Calculated properties

formula & space group & system & functional & remark & result & lab value \\
\hline
trigonal intermetallic InGa$_{2}$Bi$_{3}$ & P3m1 & +2.25% biaxial strain in the (10-10) plane & LDA & - & density of states within about 0.2 eV of the Fermi level 0.157 states/eV per atom & - \\
4H-ZnS & P63mc & started as P63mc & LAK & doubtful: it includes the strain energy of another functional's geometry & energy relative to the R3m structure 1.30 meV/atom & - \\
orthorhombic HfSi$_{2}$O$_{6}$ & C222 & - & PBE & doubtful & hole mass (harmonic mean over directions) 1.997 m_e & - \\
orthorhombic rubidium gold selenide RbAuSe & Cmcm & +2.4% biaxial strain in the (100) plane & PW91 & - & hole mass (harmonic mean over directions) 0.867 m_e; energy relative to the unstrained cell 2.803 meV/atom; mean in-plane stress, positive in tension 0.514 GPa & - \\
CoAuAgPb & R-3m & at 5 GPa & PBE & - & volume 17.6 Å³ per atom & - \\
L21 AuAgZn$_{2}$ & - & +0.8% biaxial strain in the (001) plane & PBEsol & - & lowest optical phonon at the zone centre (negative if imaginary) 97.62 cm⁻¹ & - \\
zirconium telluride ZrTe$_{2}$ & - & nanosheet, +1% uniaxial strain along a shortest lattice vector & PBE & - & mean distance to the nearest neighbour 2.909 Å; height between the outermost atoms 3.589 Å; shortest distance from Te to its first shell of neighbours 2.909 Å; longest distance from Te to its first shell of neighbours 2.915 Å; transverse strain in the plane -0.146 % & - \\
hexagonal GaBN$_{2}$ & P-62m & - & vdW-DF & - & mean electron mass 0.39 electron masses & - \\
tetragonal tungsten oxide WO$_{3}$ & P4/nmm & - & PBEsol & - & volume 13.9 Å³ per atom & volume 13.83 Å³/atom (diffraction) \\
Ca2ScNbO6 & Pmm2 & - & PBEsol & - & density 3.985 g/cm³; mean distance to the nearest neighbour 2.004 Å; lattice constant a 3.941 Å; lattice constant b 7.907 Å; lattice constant c 4.199 Å; mean distance from the Sc site to its 5 nearest neighbours 2.030 Å & - \\
rhombohedral cadmium zinc oxide CdZnO$_{2}$ & R-3m & - & RPBE & doubtful: so small a gap may close between the k-points & computed band gap 0.07 eV & - \\
CoNiB2 & Amm2 & - & PBEsol & - & volume 7.7 Å³ per atom & - \\
hexagonal Pd$_{6}$GeSi$_{2}$ & P-62m & +3% biaxial strain in the (0001) plane & MACE-MPA-0 (machine-learned potential) & - & energy relative to the unstrained cell 6.806 meV/atom; mean in-plane stress, positive in tension 2.275 GPa & - \\
Pb2Pd3As & R-3m & - & PET-MAD-S 1.6 (machine-learned potential) & - & volume 19.4 Å³ per atom & Pb2Pd3As (Cmc21): volume 19.69 Å³/atom (diffraction) \\
cubic intermetallic Ru$_{2}$FeBi & Fm-3m & on the lattice of Ru2FeSn & r2SCAN & - & density of states within about 0.2 eV of the Fermi level 0.505 states/eV per atom; mean Fermi velocity 2.951 10⁵ m/s; spin polarisation near the Fermi level -42.43 %; largest spin moment on one atom 3.314 μB & - \\
orthorhombic Cs$_{2}$Pb$_{2}$Cl$_{3}$Br$_{3}$ & Pmm2 & - & PBEsol & - & volume 38.1 Å³ per atom & - \\
BN & - & nanosheet, +0.75% biaxial strain in its plane & PBE & - & energy relative to the unstrained cell 2.856 meV/atom; mean in-plane stress, positive in tension 2.572 N/m & - \\
hexagonal sodium mercury antimonide NaHgSb & P6$_{3}$/mmc & - & PBE & - & bulk modulus 23 GPa & - \\
WS3 & P4/nmm & - & PBEsol & without LO-TO splitting & top optical phonon 537 cm⁻¹ & - \\
monoclinic gold phosphide Au$_{2}$P$_{3}$ & C2/m & - & HSEsol & doubtful: the gap is so narrow that the bands may be crossed or inverted & computed band gap 0.12 eV & - \\
orthorhombic cobalt nickel silicide Co$_{4}$NiSi$_{10}$ & Immm & - & PBEsol & - & lattice constant a 3.761 Å; lattice constant b 5.319 Å; lattice constant c 18.82 Å; density 5.074 g/cm³; mean distance to the nearest neighbour 2.290 Å; shortest distance from Si to its first shell of neighbours 2.281 Å & - \\
wurtzite GaN & P6$_{3}$mc & -1% uniaxial strain along [1-100] & Stillinger-Weber (force field) & - & energy relative to the unstrained cell 1.006 meV/atom; uniaxial stress, positive in tension -2.749 GPa & - \\
hexagonal intermetallic Ba$_{5}$Bi$_{3}$ & P6$_{3}$/mcm & +2% uniaxial strain along [1-100] & PBEsol & doubtful & density of states within about 0.4 eV of the Fermi level 0.457 states/eV per atom & - \\
TiWCSi & R3m & - & PET-OMat-S (machine-learned potential) & - & energy of formation -0.36 eV per atom & - \\